{"formula": "4H-SnSe2", "xc": "r²SCAN+rVV10, averaged at 300 K", "avg. mh* [m₀]": 1.39}
{"formula": "YVO4", "sg": "No. 141", "case": "temperature: 300", "xc": "Boltzmann equation in PET-MAD, on a structure that the potential relaxed and DFT didn't", "fractional contribution of the wave-like channel to κph at T = 300 K from the BTE using a machine-learning potential (MLP) [%]": 4, "proportion of heat-carrying phonon scattering due to 4-phonon interactions at 300 K (Peierls-Boltzmann equation, machine-learning force field) [%]": 9, "phonon mean free path at 50% cumulative lattice thermal conductivity at 300 K (BTE, machine-learning potential) [nm]": 22.6, "aa component of the lattice thermal conductivity tensor at 300 K (phonon Boltzmann equation, ML interatomic potential) [W/m-K]": 7.33, "lattice thermal conductivity κb at 300 K from BTE calculations with an ML potential [W/m-K]": 7.33, "c-axis κ_lat at 300 K from Boltzmann transport with a machine-learned force field [W/m-K]": 12.94, "experimental value": "thermal conductivity = 8.9 W/(m K) (in the basal plane, 295 K, quasi-one-dimensional flash method), thermal conductivity = 9.5 W/(m K) (single crystal, along c, undoped, approximate literature average)"}
{"formula": "Ag2Hg7P8Br6", "sg": "No. 12", "xc": "DFT-r2SCAN", "formation energy per atom [eV atom⁻¹]": -0.32}
{"formula": "Rb6(TeO3)TeF2", "sg": "No. 156", "xc": "DFT-HSE06", "calculated band-gap energy [eV]": 3.02}
{"formula": "half-Heusler YPdBi", "xc": "r²SCAN+rVV10", "formation energy per atom [eV atom⁻¹]": -1.05}
{"formula": "LiZnO", "sg": "R-3m", "xc": "an independent-particle absorption spectrum (r²SCAN, shifted to HSE06's gap)", "remark": "by direct transitions alone, 0.72 eV above the indirect gap", "threshold energy hν for an absorption coefficient of 1 per micron [eV]": 2.05}
{"formula": "titanite-type CaGe2O5", "sg": "No. 15", "xc": "r²SCAN+rVV10", "formation energy per atom [eV atom⁻¹]": -2.35}
{"formula": "RbAuI3", "sg": "No. 12", "xc": "r²SCAN+rVV10", "theoretical density [g/cm3]": 5.54, "decomposition energy (negative if stable) [meV/atom]": -10, "atomisation energy per atom [eV atom⁻¹]": 2.55}
{"formula": "KIr2As2", "sg": "No. 139", "xc": "DFT-PBEsol", "phonon-limited resistivity along the most conductive direction at 300 K [μΩ·cm]": 23.82, "resistivity anisotropy ρ_max/ρ_min": 4.23, "ρph(77 K) from Ziman's resistivity formula [μΩ·cm]": 5.94, "phonon-limited (1/ρ)(dρ/dT) at T = 300 K [% per K]": 0.35, "τ_Drude(300 K) [fs]": 13.1, "unscreened plasma energy ħω_p calculated with the PBEsol functional [eV]": 3.42}
{"formula": "MgOsZnH6", "sg": "No. 216", "xc": "r²SCAN+D3", "average volume per atom [Å³/atom]": 7.7}
{"formula": "BaPdS2", "sg": "No. 63", "xc": "r²SCAN, of the electrons alone, at long wavelengths", "refractive index": 2.615, "birefringence": 0.673}
{"formula": "ScAs2P3", "sg": "No. 11", "case": "gap: G0W0, wavelength: 1064, thickness: 500", "xc": "derived from G₀W₀@r²SCAN", "calculated Eg (G0W0) [eV]": 0.51}